Computed values

Experimentally, In2Zn5S8 (P3m1) has a band gap of 2.88 eV (powder, diffuse reflectance).
Q: What does DFT (r2SCAN) give for In2Zn5S8 (C2)?
A: The calculated energy gap is 2.1 eV.

Task: estimate the hybrid DFT (HSE06) result for Ga2Sr3O6 (I4/mmm).
Answer: calculated energy gap 2.9 eV

Q: What does hybrid DFT (HSE06) give for TaSnNa3Si3O12 (Cc)?
A: The calculated energy gap is 5.7 eV.

Q: What does DD-RSH-CAM with spin-orbit coupling give for CdS2O6F2 (P-3)?
A: The calculated energy gap is 10.1 eV.